Simulation summary

YAlN2 (P3m1) | PET-OMAD-S (machine-learned potential) | stiffness matrix element C44: 14.70 GPa | ν_VRH: 0.401 | vL (polycrystal): 6.344 km/s | polycrystalline transverse sound velocity: 2.579 km/s | θD from the mean sound velocity: 360.3 K
RhPt (R-3m), sheared by +1.12% between the [0001] and [11-20] axes | DFT-PBEsol | average distance from each atom to its closest neighbor: 2.707 Å | minimum distance from Rh to its nearest neighbors: 2.707 Å | largest Rh–ligand distance in the first coordination shell: 2.732 Å
ordered Hf0.25Zr0.25Ti0.5O2 (Pm) | DFT-PBE | unit cell dimension a: 4.747 Å | cell parameter along the b axis: 3.130 Å | c-axis lattice parameter: 9.517 Å | mass density: 5.795 g/cm3 | average distance from each atom to its closest neighbor: 2.001 Å | angle between the a and c axes of the conventional cell: 90.06 deg
ordered GaP0.25As0.75 (P3m1), under an applied pressure of 1.5 GPa | DFT-PBE | unit cell dimension a: 3.978 Å | c-axis lattice parameter: 13.11 Å | mass density: 4.939 g/cm3 | average distance from each atom to its closest neighbor: 2.429 Å | minimum distance from Ga to its nearest neighbors: 2.382 Å | largest Ga–ligand distance in the first coordination shell: 2.478 Å
alpha-quartz GeO2 (P3121), +1.5% uniaxial strain along [11-20] | DFT-PBE | unit cell dimension a: 5.095 Å | c-axis lattice parameter: 5.751 Å | mass density: 3.994 g/cm3 | average distance from each atom to its closest neighbor: 1.767 Å | minimum distance from O to its nearest neighbors: 1.767 Å | largest O–ligand distance in the first coordination shell: 1.772 Å; vs experiment: unstrained GeO2 (alpha-quartz type, P3221): a = 4.987, c = 5.652 Å (300 K, diffraction); unstrained GeO2 (hexagonal, P3121): density = 4.25 g/cm³ (298 K)
Li2AgF6 (P4_2/mnm) | SevenNet-0 (machine-learned potential) | average volume per atom: 12 Å^3/atom
Ti3MoAl8 (Amm2), uniaxial [100] strain of -1.5% | DFT-r2SCAN | largest Ti–ligand distance in the first coordination shell: 3.090 Å | average transverse strain: 0.421 %
MnFeCoNi5 (Pmm2), +2.4% (001) biaxial strain | DFT-PBEsol | average volume per atom: 11 Å^3/atom
ordered Zr0.25Ti0.75Si (Pm) | PET-OMAD-S (machine-learned potential) | heat of formation: -0.9 eV per atom
Li2AuGe (F-43m), constrained to the Li2AuSn lattice | PBE+D3(BJ) | lowest optical-branch frequency at the BZ center (negative for an imaginary mode): 91.77 cm-1
Al3As2PO12 (C2), uniaxial [001] strain of -1.6% | DFT-PBE | unit cell dimension a: 8.827 Å | cell parameter along the b axis: 5.179 Å | c-axis lattice parameter: 11.18 Å | mass density: 2.950 g/cm3 | average distance from each atom to its closest neighbor: 1.666 Å | minimum distance from O to its nearest neighbors: 1.537 Å
berlinite-type GaPO4, -0.75% (0001) biaxial strain | DFT-PBE | E_strain: 0.564 meV atom⁻¹ | direction-averaged in-plane stress σip (positive for tension): -0.538 GPa